How well do first-principles methods describe Mn3Pd20P6 (Fm-3m)?

### Lattice constant a
| source | value | notes |
|---|---|---|
| PBE | 12.07 Å | calculated |
| measured | 11.956 Å | - |